Calculated properties

At the DFT-r2SCAN level, Mg2AlTaN4 (space group Pmn21) shows a lattice constant a of 6.573 Å, a lattice constant b of 5.823 Å and a lattice constant c of 5.156 Å.

As measured, Cr2Al (I4/mmm) has a density of 5.633 g/cm³ (X-ray). At the DFT-r2SCAN level, trigonal Cr₂Al (space group P3̄m1) shows a lattice constant a of 4.073 Å, a lattice constant c of 2.538 Å, a density of 5.963 g/cm³, a mean distance to the nearest neighbour of 2.460 Å and a shortest distance between two atoms of 2.420 Å.

In experiments on CaMgAsO4F (C2/c), a = 6.683, b = 8.95 Å (X-ray diffraction, on the paper's own axes). At the DFT-HSE06 level, tilasite (CaMgAsO₄F) shows a lattice constant a of 6.723 Å, a lattice constant b of 8.949 Å and a lattice constant c of 7.119 Å.

At the DFT-HSE06 level, tetragonal Cs₂SbOF₅ (space group I4mm) shows a lattice constant a of 6.415 Å, a lattice constant c of 10.03 Å, a density of 4.013 g/cm³, a mean distance to the nearest neighbour of 2.213 Å and a shortest distance between two atoms of 1.830 Å.

According to DFT-r2SCAN, Mn substituting for Ni in hcp Ni (space group P63/mmc) (1 in 36) has a lattice constant a of 2.453 Å, a lattice constant c of 4.064 Å, a mean distance from the doped site to its 12 nearest neighbours of 2.479 Å and a change in volume per atom of 0.610 %.

According to DFT-r2SCAN, a La_Ca center (next to 3 Ba, 1 Ca and 4 Sr) in rhombohedral Ba₂Sr₂Ca₃ (space group R3̄m) (substituted fraction x = 1/12) has a lattice constant a of 6.655 Å, a lattice constant c of 28.43 Å, a mean distance from the doped site to its 8 nearest neighbours of 4.005 Å and a change in volume per atom of -0.875 %.

At the DFT-r2SCAN level, monoclinic ZrIr₅ (space group P2/m) shows a lattice constant a of 3.914 Å, a lattice constant b of 3.905 Å, a lattice constant c of 6.248 Å, a density of 19.27 g/cm³, a mean distance to the nearest neighbour of 2.725 Å and a mean distance from Zr to its 12 nearest neighbours of 2.794 Å.

According to DFT-r2SCAN, Ta substituting for Nb in Ba3Nb2O7 (space group I4/mmm) (1 in 4) has a lattice constant a of 4.094 Å, a lattice constant c of 21.64 Å, a mean distance from the doped site to its 6 nearest neighbours of 2.026 Å and a change in volume per atom of -0.009 %.

When DySe (Fm-3m) is measured, a = 5.69 Å (NaCl type, 298 K). At the DFT-PBEsol level, rocksalt dysprosium monoselenide shows a lattice constant a of 5.759 Å, a density of 8.399 g/cm³, a mean distance to the nearest neighbour of 2.879 Å and a shortest distance between two atoms of 2.879 Å.

At the DFT-r2SCAN level, monoclinic Y₄CTe₂ (space group C2/m) shows a lattice constant a of 12.21 Å, a lattice constant b of 3.914 Å, a lattice constant c of 8.224 Å, a density of 5.884 g/cm³, a mean distance to the nearest neighbour of 2.661 Å and a β of the conventional cell of 116.6 °.

According to DFT-r2SCAN, a Pb_Sn center (site 1 of 2) in tetragonal In₅Sn₃ (space group P4/mmm) (dopant: Pb, 16.7%) has a lattice constant a of 3.418 Å, a lattice constant c of 18.52 Å, a mean distance from the doped site to its 12 nearest neighbours of 3.399 Å and a change in volume per atom of 1.347 %.

At the DFT-r2SCAN level, an Ag_Ir center in trigonal Zr₃IrRhAuZn₃ (space group P3) (substituted fraction x = 1/6) shows a lattice constant a of 7.284 Å, a lattice constant c of 3.398 Å, a mean distance from the doped site to its 9 nearest neighbours of 2.817 Å and a change in volume per atom of 0.442 %.